When the rutile ZnF2 (110) surface (space group No. 136) (6.8 Å thick film) is calculated with PET-OMAD-S (machine-learned potential), the surface energy per unit area is 0.43 J m⁻².

We ran DFT (r2SCAN) on ScGaAl2O6 (space group No. 146) (remark: doubtful: it includes the strain energy of another functional's geometry) and found that its ΔEf is -3.07 eV/atom.

When Cd2SeS (space group No. 115) is calculated with PET-OMat-S (machine-learned potential), the energy of mixing ΔE_mix (reference states: CdS and CdSe, both in space group F-43m) is 5.672 meV atom⁻¹.

We ran RPBE on a slab model of the (100) surface of TaAsP (roughly 12 angstroms thick, using the ordered phase's crystallographic axes, outermost arsenic atoms replaced by bismuth) and found that its WF is 4.45 eV.

When the (100) surface of θ-Al2O3 (space group C2/m) (17.4 Å film) is calculated with DFT (LDA), the VBM depth below vacuum is 7.24 eV.

We ran DFT (LDA) on the B2 IrAl (110) surface (space group No. 221) (8.4 Å thick film) and found that its electronic DOS in a window of about ±0.2 eV centered on the Fermi energy is 0.411 states/eV per atom.

We ran DFT (PBEsol) on the (11-20) surface of MgCdS2 (space group R3m) (6.1 Å film) and found that its VBM depth below vacuum is 6.07 eV.

When Al2PAs (space group No. 31) is calculated with DFT (LDA), the ΘD (elastic) is 458.2 K.

When a neutral missing tantalum atom in TaWMoN3 (space group No. 156) (24-atom supercell) is calculated with TPSS, the electronic DOS in a window of about ±0.4 eV centered on the Fermi energy is 0.351 states/eV per atom.

We ran DFT (PBEsol) on the NbPSe (100) surface (space group No. 71) (5.1 Å thick film) and found that its WF is 4.55 eV.

We ran DFT (PBE) on B4P3N (space group No. 221) and found that its electronic DOS in a window of about ±0.4 eV centered on the Fermi energy is 0.297 states/eV per atom and its highest zone-center phonon frequency of the computed cell is 524.3 cm⁻¹.

We ran DFT (PBEsol) on a substitutional tin impurity at the antimony site in half-Heusler ZrCoSb (space group No. 216) (on 1 of 8 sublattice sites) and found that its energy of substitution is 1.03 eV.

We ran AM05 on a neutral F vacancy in RbBe2BO3F2 (space group R32) (36-atom cell) and found that its theoretical largest energy gap near the Fermi level is 4.681 eV and its theoretical E_LUMO − E_HOMO is 0.911 eV. As measured, undoped RbBe2BO3F2 (R32) has an optical gap of 7.75 eV (UV absorption edge).

We ran DFT (LDA) on a neutral missing antimony atom (site 4 of 6) in InGa4Al3Sb6As2 (space group No. 6) (32-atom supercell) and found that its theoretical E_LUMO − E_HOMO is 0.000 eV.

When the CsMn2P2 (101) surface (space group No. 139) (11.1 Å thick film) is calculated with DFT (LDA) (remark: doubtful: it includes the strain energy of another functional's geometry), the surface energy per unit area is 1.12 J m⁻².

When Zn2CoGaN (space group No. 123) is calculated with LDA (VWN), the electronic DOS in a window of about ±0.4 eV centered on the Fermi energy is 0.605 states/eV per atom, the spin polarization near the Fermi level is -3.03 % and the largest local spin magnetic moment μ_spin is 0.258 Bohr magnetons.

When the alpha′-Ag3In (111) surface (4.9 Å thick film) is calculated with r2SCAN+SOC (remark: doubtful), the electronic DOS in a window of about ±0.2 eV centered on the Fermi energy is 0.297 states/eV per atom.

We ran DFT (PBEsol) on a slab model of the (001) surface of AuCu5 (thickness ≈ 13 Å, indexed as {111} in the underlying cubic cell, Zn substituted for the outermost Cu) (remark: doubtful) and found that its electronic DOS in a window of about ±0.2 eV centered on the Fermi energy is 0.339 states/eV per atom.

When the (010) surface of Ge3STe2 (space group Cm) (6.1 Å film) is calculated with HSE06@PBE, the VBM depth below vacuum is 4.88 eV.

When a slab model of the (110) surface of In2TeSe (thickness ≈ 9 Å, indexed as {100} in the underlying cubic cell, Mn substituted for the outermost In) is calculated with DFT (PBE), the net magnetization is 0.78 μB/atom.

We ran PET-MAD-S 1.6 (machine-learned potential) on CuInSe2 (space group No. 160) and found that its V/N is 24.4 A^3/atom. As measured, CuInSe2 (I-42d) has a volume of 24.29 Å³/atom (diffraction).

When a nanosheet of HfSe2 (space group No. 194) (thickness of 3 layers) is calculated with PBE+D3(BJ), the mean NN distance is 2.688 angstrom, the out-of-plane distance between the outermost atoms is 16.21 angstrom and the mean spacing of neighbouring layers is 6.423 angstrom.

We ran r2SCAN+rVV10 on a neutral manganese-on-cobalt antisite defect in Ti2MnCo (space group No. 225) (32-atom supercell) and found that its electronic DOS in a window of about ±0.4 eV centered on the Fermi energy is 0.396 states/eV per atom.

We ran rev-vdW-DF2 on a neutral S vacancy (site 3 of 3) in Sn2S3Te (space group P3m1) (24-atom cell, from the pure elements) (remark: doubtful: it includes the strain energy of another functional's geometry) and found that its ΔEf is 1.65 eV.